Within r2SCAN meta-GGA, the (11-20) Si9C surface in R3m, no. 160 (film 5.5 angstroms in thickness) is found to have a DOS near E_F (about ±0.2 eV) of 0.296 states/eV per atom.
The (110) surface of purple plague (AuAl2) in Fm-3m (10.7 Å film) was studied in DFT (PBEsol) (remark: doubtful: it includes the strain energy of another functional's geometry), where its surface formation energy equals 1.3 J/m^2.
ZnSb2O6 in P42/mnm was studied in DFT (PBEsol), where its unit-cell parameter a equals 4.695 Å and its cell parameter along the c axis equals 9.341 Å. When ZnSb2O6 (P42/mnm) is measured, a = 4.66, c = 9.24 Å (tetragonal).
the (010) Ta2WCN2 surface in Amm2, no. 38 (film 4.4 angstroms in thickness) was studied in r2SCAN meta-GGA, where its surface formation energy equals 3.6 J/m^2.
Within r2SCAN+rVV10, the (100) W2Ga5 surface in P4/mbm, no. 127 (film 13.6 angstroms in thickness) is found to have a DOS near E_F (about ±0.2 eV) of 0.490 states/eV per atom.
Within HSE06@PBE, the (110) antifluorite lithium oxide surface (film 14.7 angstroms in thickness) is found to have a calculated band gap of 4.9 eV. Measurements on bulk Li2O (Fm-3m) find a band gap of 8.0 eV (single crystal).
Within PW91, W3Ge2Si4 in C2/m, no. 12 (remark: doubtful: it includes the strain energy of another functional's geometry) is found to have a formation energy of -0.1 eV/atom.
TaV2C3 in P-62c, no. 190 was studied in PET-OMat-S (machine-learned potential), where its formation energy equals -0.2 eV/atom.
ordered Bi2S1.5Se1.5 in Pm, no. 6 was studied in PET-OMat-S (machine-learned potential) (remark: doubtful: it includes the strain energy of another functional's geometry), where its formation energy equals -0.3 eV/atom.
the (100) Ga5NP3As surface in Imm2, no. 44 (film 3.8 angstroms in thickness) was studied in r2SCAN+D4, where its E_vac − E_CBM equals 4.3 eV.
CoNi4Al5 in P4/m, no. 83 was studied in vdW-DF-cx, where its magnetization M equals 0.0 μ_B/atom.
W3MoS8 in Cm was studied in DFT (PBE), where its calculated band gap equals 0.9 eV. When Mo0.25W0.75S2 (alloy, P63/mmc) is measured, the optical gap is 1.9 eV (1 layer, reflectance contrast at room temperature).
Within DFT (PBEsol), the (11-20) surface of Y4AgHg2In in R-3m (5.2 Å film) is found to have a surface formation energy of 1.1 J/m^2.
The (111) surface of CaCl2 in Fm-3m (3.8 Å film) was studied in DFT (PBE), where its calculated smallest valence-to-conduction band gap at the same k-point equals 5.072 eV. When bulk CaCl2 (Pnnm) is measured, the band gap is 10.5 eV (single crystal, XPS and quantum yield).
the (11-20) Ti2VCN2 surface in P3m1, no. 156 (film 5.9 angstroms in thickness) was studied in DFT (PBEsol), where its average nearest-neighbor distance ⟨d_NN⟩ equals 1.963 Å, its slab thickness between the outermost nuclei equals 4.499 Å and its shortest interatomic distance equals 1.870 Å.
Within MACE-MPA-0 (machine-learned potential), rhombohedral LaAlO3 in R-3c is found to have a Γ-point frequency of the computational cell's topmost phonon branch of 715.7 cm⁻¹.
A neutral native N interstitial (N_i) in rocksalt scandium nitride in Fm-3m, no. 225 (54-atom simulation cell) was studied in DFT (PBEsol), where its max. displacement of host atoms equals 0.609 Å.
Within DFT (PBEsol), the (10-10) hexagonal close-packed technetium surface (film 7.1 angstroms in thickness) is found to have an average nearest-neighbor distance ⟨d_NN⟩ of 2.635 Å, a slab thickness between the outermost nuclei of 5.298 Å and a shortest interatomic distance of 2.621 Å.
An isolated sheet of ordered Mo0.5W0.5S2 in Cm, no. 8 (2-layer) was studied in PBE+D3(BJ) (remark: doubtful), where its E_vac − E_CBM equals 4.1 eV.
the (11-20) ordered Sc0.5Al0.5N surface in R-3m, no. 166 (film 7.6 angstroms in thickness) was studied in DFT (PBE), where its surface formation energy equals 2.6 J/m^2.
Hf3Zr3C2N2 in P1, no. 1 was studied in DFT-LDA, where its unit-cell parameter a equals 3.233 Å, its b equals 5.617 Å and its cell parameter along the c axis equals 7.991 Å.
A neutral As interstitial in chalcopyrite MgSnAs2 in I-42d (32-atom cell) was studied in r2SCAN meta-GGA (remark: doubtful), where its net μ_spin per cell equals 0.500 μB and its highest spin moment of any atom equals 0.082 μB.
the (010) Ge2SiN4 surface in P2_1/m, no. 11 (film 7.5 angstroms in thickness) was studied in vdW-DF-C09, where its E_vac − E_CBM equals 4.9 eV.
Within DFT (PBEsol), a neutral missing Si atom (V_Si) (4-fold site) in Si4N4SeO in Cm, no. 8 (relative to the pure elements, supercell of 30 atoms) is found to have a ΔE_f of 12.4 eV.